- ordered Sn0.125Si0.875 (P-4m2), under biaxial strain of -0.5% in the (001) plane: PBEsol calculated lowest direct bandgap 0.251 eV
- Al4AsSb3 (Amm2), at 2 GPa: HSE06 calculated lowest direct bandgap 1.203 eV
- alpha-arsenic(III) telluride (C2/m): LDA calculated lowest direct bandgap 0.425 eV [measured: band gap 1.0 eV (monoclinic, 0 K)]
- CuKCl2 (R-3m), under biaxial strain of -1% in the (0001) plane: B1WC calculated lowest direct bandgap 4.941 eV
- TlKRb2I4 (P2/m), ε_[100] = -1.2%, uniaxial: DD-r2SCANH calculated lowest direct bandgap 5.596 eV
- Be4HgS5 (R3m): PBEsol calculated lowest direct bandgap 1.115 eV
- BSiPN4 (R3), under biaxial strain of +4.5% in the (10-10) plane: PBEsol+D3 calculated lowest direct bandgap 4.016 eV
- MgO (magnesium monoxide) (P3m1), [1-100], [11-20] shear strain component = +1.2%: r²SCAN calculated lowest direct bandgap 4.281 eV [measured: unstrained MgO (rock-salt, Fm-3m): band gap 8.0 eV (approximate value)]
- Hf2Na2O5 (C2/m): r²SCAN calculated lowest direct bandgap 4.079 eV
- theta-aluminium oxide (C2/m), -1.5% strain along [010], no Poisson relaxation: M05-2X calculated lowest direct bandgap 10.73 eV [measured: unstrained Al2O3 (α (sapphire), R-3c): band gap 8.8 eV]
- ordered Cs0.5K1.5AuAs (Pm): HSE06 calculated lowest direct bandgap 1.470 eV
- SnHgK2Se4 (I-42m), under biaxial strain of +1.5% in the (001) plane: r2SCANh calculated lowest direct bandgap 2.566 eV, strain-induced change in total energy 1.793 meV per atom, average in-plane stress (σ_xx + σ_yy)/2 (tensile > 0) 0.693 GPa
- B6Sb5P (P31m), [11-20], [0001] shear strain component = +3%: r²SCAN calculated lowest direct bandgap 1.262 eV
- CsPbBr3 (Cmcm), +3.6% biaxial strain in the (010) plane: HISS+SOC calculated lowest direct bandgap 3.055 eV
- PbAgBr3 (Pm), under biaxial strain of +1.2% in the (001) plane: sX-LDA calculated lowest direct bandgap 3.286 eV
- ordered Cs1.25K0.75S0.5Se0.5 (Cm), ε_[100] = -1.2%, uniaxial: HSE06 calculated lowest direct bandgap 2.879 eV
- MgSiN2 (R-3m), on the lattice of MgCN2: HSE06 calculated lowest direct bandgap 1.389 eV [measured: MgSiN2 (Pna21): smallest direct gap 6.35 eV (film, optical transmittance)]
- In2AlN3 (P3m1), -1% uniaxial strain along [0001]: N12 calculated lowest direct bandgap 0.557 eV
- ZrAg3KSe4 (P-43m): PBEsol calculated lowest direct bandgap 1.687 eV
- Zn3BeTe4 (P-43m), under biaxial strain of +1.5% in the (001) plane: WC calculated lowest direct bandgap 1.489 eV
- PbB2SiO6 (R-3), same cell size and shape as PbB2GeO6: HSE06 calculated lowest direct bandgap 5.885 eV
- ordered CdS0.75Se0.25 (I4/mmm), ε_[100] = +1%, uniaxial: r²SCAN calculated lowest direct bandgap 1.229 eV
- ordered Rb0.5Cs0.5IO3 (Pm): PBEsol calculated lowest direct bandgap 2.527 eV
- ordered In0.8Ga0.2As0.4Sb0.6 (R3m): HISS calculated lowest direct bandgap 0.250 eV
- BSi2As (I-42d), under biaxial strain of +1.5% in the (001) plane: evGW0@r2SCAN calculated lowest direct bandgap 0.638 eV
- Ti2N2O (I4/mmm), same cell size and shape as Hf2N2O: HSE06 calculated lowest direct bandgap 2.155 eV
- NbCs2OF5 (I4mm): DD-RSH-CAM+SOC calculated lowest direct bandgap 9.844 eV
- MgZn3S2Te2 (C2), -0.8% uniaxial strain along [100]: GW (G₀W₀@r2SCAN) calculated lowest direct bandgap 2.960 eV
- chalcopyrite CGSe (I-42d): r2SCAN0 calculated lowest direct bandgap 2.228 eV [measured: band gap 1.6 eV]
- WBi6O12 (R-3), [1-100], [11-20] shear strain component = +3%: HSE06 calculated lowest direct bandgap 3.647 eV
- ordered Mg2In0.5Ga0.5SbN4 (Pm): HSE06 calculated lowest direct bandgap 2.420 eV
- MgZnSc4O8 (R3m): r2SCAN+D3(BJ)-ATM calculated lowest direct bandgap 4.443 eV